formula & space group & case & functional & mean atomic volume [Å3/atom] & observed \\
\hline
BeNaSb & P63/mmc & -1.6% isotropic strain within the (0001) plane & r2SCAN & 22.5 & unstrained BeNaSb (P63/mmc): volume 23.10 Å³/atom (diffraction) \\
dicobalt silicide & Fm-3m & - & LDA & 11.5 & Co2Si (Pnma): volume 10.89 Å³/atom (diffraction) \\
Hg6CdCaS8 & P-42m & under 8 GPa pressure & PBEsol & 23.2 & - \\
BiNa3Se4 & I-43m & - & PBEsol & 25.7 & - \\
Nb3Ta3As2P4 & Cm & - & PET-OMAD-S (machine-learned potential) & 16.0 & - \\
Pd2BaP2 & P4/mmm & - & r2SCAN & 20.9 & - \\
ordered BaSi1.5Ge0.5 & P-1 & - & PBEsol & 25.5 & - \\
GeWSe4 & P2/m & - & rev-vdW-DF2 & 22.5 & - \\